Calculated properties

Within DFT-PBEsol, cubic zinc-blende GaN with 8.33% of the cations substituted by Sr and 8.33% by Si (stress-free, Ga40Sr4Si4N48 SQS supercell, one configuration) (remark: not checked against measurements) is found to have an a-axis lattice constant of 4.550 Å.
As measured, RhSi (P213) has a = 4.675 Å. RhSi in P213 (B20 structure) was studied in DFT-PBEsol, where its cell parameter a equals 4.674 Å.